First-principles data

orthorhombic HfZrSi2O8 in #21 (with the lattice vectors of HfZrTi2O8) was studied in PBE+U, where its calculated smallest direct gap equals 3.590 eV.
Within SevenNet-0+D3(BJ) (machine-learned potential), Si2GeO6 in C222 is found to have a formation enthalpy of -2.4 eV atom⁻¹.
Within PBEsol, orthorhombic MgPbS2 in #59 (-1% uniaxial deformation along [100]) is found to have a longest S bond length in the first coordination shell of 3.043 angstrom and an average transverse strain of 0.280 %.
Within WC, trigonal RhCo2 in #164 ((0001) plane strained biaxially by +2%) is found to have a N(E) within ~0.2 eV of EF of 1.151 states/eV per atom, an electron spin polarization in an energy window around EF of -6.04 % and a highest spin magnetic moment among all atomic sites of 1.707 μ_B.
Within PBEsol, CsCl-type YAu is found to have a N(E) within ~0.2 eV of EF of 0.608 states/eV per atom, an average vF of 6.092 10⁵ m/s, a ħω_p (directional average) of 5.391 eV and a ρ0λ averaged over transport directions of 11.74 10⁻¹⁶ Ω m².
Within r2SCAN, GaP is found to have a Hill-averaged shear modulus GH of 59.25 GPa, a polycrystalline Young's modulus (Hill) of 145.2 GPa, a stiffness matrix element C11 of 143.1 GPa, a stiffness matrix element C12 of 60.52 GPa and a stiffness matrix element C44 of 75.51 GPa. When it is measured, the shear modulus is 58 GPa (zincblende, isotropic polycrystal average), the Young's modulus is 140 GPa, the C11 is 141.2 GPa (cubic ZnS structure), the C12 is 62 GPa and the C44 is 70.33 GPa (single crystal, 300 K).
Within optB88-vdW, BP in P63/mmc is found to have a bulk modulus B0 of 71 GPa. Experiment gives BP (F-43m) a bulk modulus of 173 GPa.
Within PBEsol, CaLa2TiO6 in P21/c (-0.75% uniaxial strain along [010]) is found to have a lattice parameter a of 5.655 angstrom, a cell parameter along the b axis of 5.809 angstrom, a cell length c of 9.851 angstrom, a crystal density of 5.760 g cm⁻³, an average nearest-neighbor distance of 2.077 angstrom and a minimum first-shell coordination distance d_min of La of 2.359 angstrom.
tetragonal Fe2Si5 in #123 ((001) plane strained biaxially by +1.5%) was studied in PET-OMAD-S (machine-learned potential), where its strain energy Es equals 6.079 meV atom⁻¹ and its average in-plane stress (σxx + σyy)/2 (tensile > 0) equals 4.901 GPa.
Within PET-MAD-S 1.6 (machine-learned potential), SiSn in P-3m1 is found to have a stiffness matrix element C44 of 24.07 GPa.
Within PET-OMat-S (machine-learned potential), tetragonal Zr2Cd in #139 is found to have a formation enthalpy of -0.1 eV atom⁻¹.
Within PBE, rhombohedral Bi2RuAlO6 in #148 is found to have a N(E) within ~0.2 eV of EF of 0.434 states/eV per atom, an electron spin polarization in an energy window around EF of -91.69 % and a highest spin magnetic moment among all atomic sites of 0.563 μ_B.
In6PNAs4 in Pmm2 (-1.2% biaxial strain in the (001) plane) was studied in PBEsol, where its strain energy Es equals 1.954 meV atom⁻¹ and its average in-plane stress (σxx + σyy)/2 (tensile > 0) equals -0.995 GPa.
trigonal Al3AsSb2 in #156 was studied in PBEsol+D3, where its stiffness matrix element C33 equals 118.3 GPa and its stiffness matrix element C44 equals 27.61 GPa.
Within vdW-DF2, CuAu-ordered In0.5Ga0.5P is found to have a lowest optical-branch frequency at the BZ center (negative for an imaginary mode) of 76.10 cm⁻¹.
Ga4Te2SeS in P3m1 (P3m1 order with 12% unlike pairs) was studied in rSCAN (remark: doubtful: it includes the strain energy of another functional's geometry), where its formation enthalpy equals -0.5 eV atom⁻¹.
Within PBE, orthorhombic W3GeSi5 in #44 (+1.6% (001) biaxial strain, out-of-plane dimension fixed) is found to have a strain energy Es of 10.81 meV atom⁻¹ and an average in-plane stress (σxx + σyy)/2 (tensile > 0) of 7.625 GPa.
rhombohedral HfZr2VSe8 in #160 (at p = 4 GPa) was studied in PBEsol, where its lattice parameter a equals 4.838 angstrom, its cell length c equals 34.81 angstrom, its crystal density equals 7.368 g cm⁻³, its average nearest-neighbor distance equals 2.606 angstrom and its average nearest-neighbor distance at the 8-coordinate V site equals 2.725 angstrom.
TaCoGe2Si2 in R3m was studied in PBE, where its N(E) within ~0.2 eV of EF equals 0.369 states/eV per atom.
Sc5InN6 in P-3m1 was studied in HSE06, where its calculated VBM–CBM gap equals 1.3 eV.
trigonal BAl2AsSb2 in #156 was studied in PET-OMAD-S (machine-learned potential), where its bulk modulus B0 equals 66 GPa.
Within revPBE, orthorhombic Sn2HfTiO6 in #38 (+2.4% [001] uniaxial strain, lateral dimensions fixed) is found to have a conduction-band effective mass of 1.08 m0.
defect chalcopyrite CdAl2Te4 in #82 (-2% uniaxial deformation along [100]) was studied in PBE, where its cell length c equals 12.04 angstrom, its crystal density equals 4.806 g cm⁻³, its average nearest-neighbor distance equals 2.687 angstrom, its minimum first-shell coordination distance d_min of Cd equals 2.866 angstrom, its longest Cd bond length in the first coordination shell equals 2.867 angstrom and its average transverse strain equals 0.619 %. When unstrained CdAl2Te4 (defect chalcopyrite (uncertain), I-4) is measured, a = 6.011, c = 12.21 Å (298 K) and the density is 5.1 g/cm³.
tetragonal HfVO4 in #119 was studied in LAK, where its net magnetic moment μ equals 0.2 μ_B/atom.